Computed values

At the r2SCAN+rVV10 level, cesium tetrathiotungstate (space group Pm) shows a heat of formation of -1.19 eV per atom.
According to r2SCAN+U, Li3NiCoMnO6 (space group C2) has a heat of formation of -1.86 eV per atom.
According to r2SCAN, MgZn2S3 (space group Imm2) has a heat of formation of -1.19 eV per atom.
At the r2SCAN level, CsCuH4 (space group P4/mmm) shows a heat of formation of 0.05 eV per atom.
At the r2SCAN+rVV10 level, NaAuSe (space group Cmcm) shows a heat of formation of -0.67 eV per atom.
At the r2SCAN level, K3Cu4S8 (space group Imm2) shows a heat of formation of -0.48 eV per atom.
According to r2SCAN, YbPt2 (space group Fd-3m) has a heat of formation of -1.12 eV per atom.
According to r2SCAN+rVV10, AgBr9 (space group C2) has a heat of formation of -0.10 eV per atom.
According to HSE06, Ba3Ga2N4 (space group Pnna) has a heat of formation of -0.56 eV per atom.
According to PBE, Ti2OsSi (space group F-43m) has a heat of formation of -0.50 eV per atom.
At the r2SCAN+rVV10 level, NaZn4Sb3 (space group R-3m) shows a heat of formation of -0.15 eV per atom.
According to r2SCAN, CsTlSn2Te6 (space group P1) has a heat of formation of -0.40 eV per atom.
According to r2SCAN, RbTl2TaS4 (space group Ama2) has a heat of formation of -1.04 eV per atom.
According to PBE, Fe3B2 (space group Pnma) has a heat of formation of -0.23 eV per atom.
According to r2SCAN+rVV10, ZnTaO3F (space group Pc) has a heat of formation of -2.76 eV per atom.
According to PBEsol, ZrNi4Rh (space group F-43m) has a heat of formation of -0.39 eV per atom.
According to r2SCAN+U, RbAgTiF7 (space group P2_1) has a heat of formation of -2.88 eV per atom.
At the r2SCANh level, K2Ca(CO3)2 (space group R-3m) shows a heat of formation of -2.18 eV per atom.
At the r2SCAN level, norsethite barium magnesium carbonate (space group R-3c) shows a heat of formation of -2.33 eV per atom. In experiments on it, the formation enthalpy is -2351 kJ/mol (298.15 K, temperature dependence of the solubility product).
According to r2SCAN+rVV10, Cs3Rb3Se2S4 (space group P-62m) has a heat of formation of -1.09 eV per atom.
At the r2SCAN+U level, CsRbCoO3 (space group Ama2) shows a heat of formation of -1.38 eV per atom.
At the r2SCANh level, bixbyite-type Zr2ON2 (space group Ibca) shows a heat of formation of -2.42 eV per atom.
According to r2SCAN, BeB2C2 (space group P-3m1) has a heat of formation of 0.04 eV per atom.
At the r2SCAN level, NaLiO (space group C2/m) shows a heat of formation of -1.58 eV per atom.